| formula | space group | case | theory | remark | calculated band gap [eV] | experimental value |
|---|---|---|---|---|---|---|
| MgZn2S3 | Imm2, no. 44 | in the MgZn2Se3 lattice | HSE | - | 3.01 | - |
| dimagnesium silicate | P-3m1, no. 164 | - | DD-RSH-CAM | - | 9.20 | Mg2SiO4 (forsterite, Pnma): band gap = 8.4 eV (single crystal) |
| CuGa2AsSe2 | I-4m2, no. 119 | - | r²SCAN | - | 0.19 | - |
| β-gallia | C2/m, no. 12 | [010] axis strained uniaxially by +1% | GW (G0W0@r2SCAN) | - | 4.51 | unstrained Ga2O3 (C2/m): band gap = 4.8 eV (approximate) |
| chromium diselenide | Cmcm, no. 63 | - | HSEsol | doubtful: a missing or small moment may come from starting with too little spin, or none | 0.88 | CrSe2 (1H (trigonal prismatic) monolayer, P63/mmc): band gap = 0.75 eV (monolayer, film, nanostructure, scanning tunneling spectroscopy) |
| NiPd4Al5 | P4/mmm, no. 123 | in the NiCu4Al5 lattice | r²SCAN | - | 0.00 | - |
| Sr2AuAs | Fm-3m, no. 225 | - | r²SCAN | - | 0.75 | - |
| ordered Cd0.8Hg0.2S0.2Se0.8 | R3m, no. 160 | (0001) biaxial strain, ε∥ = +1.6%, ε⊥ = 0 | SOGGA | doubtful: the gap is so narrow that the bands may be crossed or inverted | 0.04 | - |
| weberite-type La3TaO7 | Cmcm | +1% uniaxial strain along [100], other dimensions held | HSE | - | 5.04 | unstrained La3TaO7 (orthorhombic weberite, Cmcm): band gap = 4.6 eV |
| Sr2Au | Fm-3m, no. 225 | in the Sr2Ir lattice | r²SCAN | - | 0.00 | - |
| SbVO4 | I41/amd, no. 141 | - | HSE | - | 2.46 | - |
| ordered Mg0.5Zn0.5S0.75Se0.25 | Pm, no. 6 | [010] axis strained uniaxially by +1.6% | r2SCAN0 | - | 4.45 | - |
| Sr2PbSiCl2 | C2/c, no. 15 | - | HISS | - | 0.00 | - |
| W2AlC | P63/mmc | -2.25% biaxial strain in the (10-10) plane, other dimensions held | GGA-PBEsol | - | 0.00 | - |
| LaPd2Al | R-3m, no. 166 | - | SCAN+rVV10 | - | 0.00 | - |
| BaSr2Al3Sn3H3 | R3 | - | HSE | - | 1.02 | - |
| Cu2ZnSiS4 | Pmn21 | +2.25% uniaxial strain along [001], other dimensions held | r²SCAN | - | 1.68 | unstrained Cu2ZnSiS4 (wurtz-stannite, Pmn21): band gap = 2.99 eV (indirect, E perpendicular to c, extrapolated to 0 K) |
| SrPtO3 | Imma | -2% biaxial strain in the (100) plane | HISS | - | 2.10 | - |
| Zn2HfO4 | Cmmm, no. 65 | - | WC | - | 2.14 | - |
| La2Ir2Ni | Immm, no. 71 | under biaxial strain of +1.5% in the (001) plane | r²SCAN | - | 0.00 | - |
| Ca2PtH4 | I4/mmm, no. 139 | - | GGA-PBEsol | - | 0.25 | - |
| magnesium selenide | Cmc21, no. 36 | - | HSE03 | - | 3.45 | MgSe (zincblende, F-43m): band gap = 4.0 eV |
| Cu2PtIn | I4/mmm, no. 139 | - | HISS+SOC | - | 0.00 | - |
| ZrSnO4 | Cmmm | at 8 GPa | HISS | - | 5.26 | - |